Boltzmann equation in the hybrid HSE06 predicts that half-Heusler LuNiSb (F-43m, cubic) (temperature: 300) has an average lattice thermal conductivity at 300 K from the Boltzmann transport equation (HSE06) of 10.84 W/(m K), a LTC in the most thermally resistive direction at 300 K from the phonon Boltzmann equation at the HSE06 level of 10.84 W/(m K), a ratio of κ_L along the most conductive direction to that along the least conductive at 300 K (Boltzmann transport, HSE06) of 1.00, an average phonon broadening relative to mode frequency at 300 K from the BTE with the HSE06 hybrid functional of 0.80 % and a wave-like tunneling fraction of κ_L at 300 K from the Boltzmann transport equation with HSE06 of 0.48 %. When it is measured, the thermal conductivity is 5.9 W/(m K) (polycrystal, 300 K, less the electrons' part, laser flash).
Boltzmann equation in the hybrid HSE06 predicts that orthorhombic ScAl3N4 (Amm2, orthorhombic) (temperature: 300) has an average lattice thermal conductivity at 300 K from the Boltzmann transport equation (HSE06) of 89.73 W/(m K), a LTC in the most thermally resistive direction at 300 K from the phonon Boltzmann equation at the HSE06 level of 72.89 W/(m K), a ratio of κ_L along the most conductive direction to that along the least conductive at 300 K (Boltzmann transport, HSE06) of 1.67, an average phonon broadening relative to mode frequency at 300 K from the BTE with the HSE06 hybrid functional of 0.30 % and a wave-like tunneling fraction of κ_L at 300 K from the Boltzmann transport equation with HSE06 of 0.00 %.
Boltzmann equation in the hybrid HSE06 gives orthorhombic Cu2SiO3 (Cmc21, orthorhombic) (temperature: 300) (remark: relaxed again to a b axis 6% longer than its try's) an average lattice thermal conductivity at 300 K from the Boltzmann transport equation (HSE06) of 3.56 W/(m K), a LTC in the most thermally resistive direction at 300 K from the phonon Boltzmann equation at the HSE06 level of 2.57 W/(m K), a ratio of κ_L along the most conductive direction to that along the least conductive at 300 K (Boltzmann transport, HSE06) of 1.88, an average phonon broadening relative to mode frequency at 300 K from the BTE with the HSE06 hybrid functional of 2.82 % and a wave-like tunneling fraction of κ_L at 300 K from the Boltzmann transport equation with HSE06 of 9.88 %.
Boltzmann equation in the hybrid HSE06 predicts that CuInSiS4 (I-4) (temperature: 300) has an average lattice thermal conductivity at 300 K from the Boltzmann transport equation (HSE06) of 7.42 W/(m K), a LTC in the most thermally resistive direction at 300 K from the phonon Boltzmann equation at the HSE06 level of 6.59 W/(m K), a ratio of κ_L along the most conductive direction to that along the least conductive at 300 K (Boltzmann transport, HSE06) of 1.38, an average phonon broadening relative to mode frequency at 300 K from the BTE with the HSE06 hybrid functional of 3.02 % and a wave-like tunneling fraction of κ_L at 300 K from the Boltzmann transport equation with HSE06 of 1.20 %.
Boltzmann equation in the hybrid HSE06 predicts that Sr2MnHfO6 (I4/m) (temperature: 300) (remark: without scattering by spins) has an average lattice thermal conductivity at 300 K from the Boltzmann transport equation (HSE06) of 3.96 W/(m K), a LTC in the most thermally resistive direction at 300 K from the phonon Boltzmann equation at the HSE06 level of 3.80 W/(m K) and a ratio of κ_L along the most conductive direction to that along the least conductive at 300 K (Boltzmann transport, HSE06) of 1.13.
Boltzmann equation in the hybrid HSE06 gives tetragonal AgCuCdGeSe4 (I-4, tetragonal) (temperature: 300) an average lattice thermal conductivity at 300 K from the Boltzmann transport equation (HSE06) of 1.69 W/(m K), a LTC in the most thermally resistive direction at 300 K from the phonon Boltzmann equation at the HSE06 level of 1.48 W/(m K), a ratio of κ_L along the most conductive direction to that along the least conductive at 300 K (Boltzmann transport, HSE06) of 1.22 and an average phonon broadening relative to mode frequency at 300 K from the BTE with the HSE06 hybrid functional of 4.39 %.
Boltzmann equation in the hybrid HSE06 gives α-B6O (temperature: 300, grain: 1) an average lattice thermal conductivity at 300 K from the Boltzmann transport equation (HSE06) of 270.32 W/(m K), a LTC in the most thermally resistive direction at 300 K from the phonon Boltzmann equation at the HSE06 level of 217.85 W/(m K), a ratio of κ_L along the most conductive direction to that along the least conductive at 300 K (Boltzmann transport, HSE06) of 1.36, an average phonon broadening relative to mode frequency at 300 K from the BTE with the HSE06 hybrid functional of 0.11 %, a wave-like tunneling fraction of κ_L at 300 K from the Boltzmann transport equation with HSE06 of 0.21 % and an orientationally averaged lattice thermal conductivity κ_lat with grain-boundary scattering (d = 1 nm, T = 300 K, HSE06-BTE) of 2.38 W/(m K).
Boltzmann equation in the hybrid HSE06 predicts that monoclinic ZnBeSi2N4 (Pc, monoclinic) (temperature: 300, grain: 20) has an average lattice thermal conductivity at 300 K from the Boltzmann transport equation (HSE06) of 37.14 W/(m K), a LTC in the most thermally resistive direction at 300 K from the phonon Boltzmann equation at the HSE06 level of 32.82 W/(m K), a ratio of κ_L along the most conductive direction to that along the least conductive at 300 K (Boltzmann transport, HSE06) of 1.27, an average phonon broadening relative to mode frequency at 300 K from the BTE with the HSE06 hybrid functional of 0.44 %, a wave-like tunneling fraction of κ_L at 300 K from the Boltzmann transport equation with HSE06 of 0.55 % and an average lattice thermal conductivity at 300 K for a grain size of 20 nm (HSE06) of 6.33 W/(m K).
Boltzmann equation in the hybrid HSE06 gives trigonal Mg2ZnP2 (P3m1, trigonal) (temperature: 300) an average lattice thermal conductivity at 300 K from the Boltzmann transport equation (HSE06) of 1.99 W/(m K), a LTC in the most thermally resistive direction at 300 K from the phonon Boltzmann equation at the HSE06 level of 1.45 W/(m K), a ratio of κ_L along the most conductive direction to that along the least conductive at 300 K (Boltzmann transport, HSE06) of 1.56, an average phonon broadening relative to mode frequency at 300 K from the BTE with the HSE06 hybrid functional of 4.77 % and a wave-like tunneling fraction of κ_L at 300 K from the Boltzmann transport equation with HSE06 of 12.31 %.
Boltzmann equation in the hybrid HSE06 predicts that tetragonal CuBe2GaTe4 (I-42m, tetragonal) (temperature: 300) has an average lattice thermal conductivity at 300 K from the Boltzmann transport equation (HSE06) of 18.71 W/(m K), a LTC in the most thermally resistive direction at 300 K from the phonon Boltzmann equation at the HSE06 level of 16.90 W/(m K), a ratio of κ_L along the most conductive direction to that along the least conductive at 300 K (Boltzmann transport, HSE06) of 1.16, an average phonon broadening relative to mode frequency at 300 K from the BTE with the HSE06 hybrid functional of 0.70 % and a wave-like tunneling fraction of κ_L at 300 K from the Boltzmann transport equation with HSE06 of 0.41 %.
Boltzmann equation in the hybrid HSE06 gives α-Zn3V2O8 (temperature: 300) an average lattice thermal conductivity at 300 K from the Boltzmann transport equation (HSE06) of 2.41 W/(m K), a LTC in the most thermally resistive direction at 300 K from the phonon Boltzmann equation at the HSE06 level of 2.07 W/(m K), a ratio of κ_L along the most conductive direction to that along the least conductive at 300 K (Boltzmann transport, HSE06) of 1.36, an average phonon broadening relative to mode frequency at 300 K from the BTE with the HSE06 hybrid functional of 5.22 % and a wave-like tunneling fraction of κ_L at 300 K from the Boltzmann transport equation with HSE06 of 24.60 %.
Boltzmann equation in the hybrid HSE06 gives rhombohedral BaMg2(PO4)2 (R-3, rhombohedral) (temperature: 300) an average lattice thermal conductivity at 300 K from the Boltzmann transport equation (HSE06) of 3.50 W/(m K), a LTC in the most thermally resistive direction at 300 K from the phonon Boltzmann equation at the HSE06 level of 1.74 W/(m K), a ratio of κ_L along the most conductive direction to that along the least conductive at 300 K (Boltzmann transport, HSE06) of 2.52, an average phonon broadening relative to mode frequency at 300 K from the BTE with the HSE06 hybrid functional of 2.21 % and a wave-like tunneling fraction of κ_L at 300 K from the Boltzmann transport equation with HSE06 of 9.59 %.
Boltzmann equation in the hybrid HSE06 gives rhombohedral B6P (R-3m, rhombohedral) (temperature: 300, grain: 100) an average lattice thermal conductivity at 300 K from the Boltzmann transport equation (HSE06) of 221.39 W/(m K), a LTC in the most thermally resistive direction at 300 K from the phonon Boltzmann equation at the HSE06 level of 206.14 W/(m K), a ratio of κ_L along the most conductive direction to that along the least conductive at 300 K (Boltzmann transport, HSE06) of 1.11, an average phonon broadening relative to mode frequency at 300 K from the BTE with the HSE06 hybrid functional of 0.13 %, a wave-like tunneling fraction of κ_L at 300 K from the Boltzmann transport equation with HSE06 of 0.12 % and an orientationally averaged lattice thermal conductivity κ_lat with grain-boundary scattering (d = 100 nm, T = 300 K, HSE06-BTE) of 48.56 W/(m K). Experiment gives B6P (R-3m) a thermal conductivity of 0.38 W/(cm K) (polycrystal, 298 K, impure oligocrystalline sample).
Boltzmann equation in the hybrid HSE06 predicts that ScAsTe (Pnma) (temperature: 300) has an average lattice thermal conductivity at 300 K from the Boltzmann transport equation (HSE06) of 5.12 W/(m K), a LTC in the most thermally resistive direction at 300 K from the phonon Boltzmann equation at the HSE06 level of 4.07 W/(m K), a ratio of κ_L along the most conductive direction to that along the least conductive at 300 K (Boltzmann transport, HSE06) of 1.59, an average phonon broadening relative to mode frequency at 300 K from the BTE with the HSE06 hybrid functional of 0.97 % and a wave-like tunneling fraction of κ_L at 300 K from the Boltzmann transport equation with HSE06 of 3.23 %.
Boltzmann equation in the hybrid HSE06 predicts that Zn2SiO4 phase II (temperature: 300) has an average lattice thermal conductivity at 300 K from the Boltzmann transport equation (HSE06) of 12.47 W/(m K), a LTC in the most thermally resistive direction at 300 K from the phonon Boltzmann equation at the HSE06 level of 12.29 W/(m K), a ratio of κ_L along the most conductive direction to that along the least conductive at 300 K (Boltzmann transport, HSE06) of 1.05, an average phonon broadening relative to mode frequency at 300 K from the BTE with the HSE06 hybrid functional of 1.25 % and a wave-like tunneling fraction of κ_L at 300 K from the Boltzmann transport equation with HSE06 of 2.09 %.
Boltzmann equation in the hybrid HSE06 gives tetragonal SrMn2P2 (I4/mmm, tetragonal) (temperature: 300) (remark: without scattering by spins) an average lattice thermal conductivity at 300 K from the Boltzmann transport equation (HSE06) of 3.49 W/(m K), a LTC in the most thermally resistive direction at 300 K from the phonon Boltzmann equation at the HSE06 level of 1.99 W/(m K) and a ratio of κ_L along the most conductive direction to that along the least conductive at 300 K (Boltzmann transport, HSE06) of 2.13.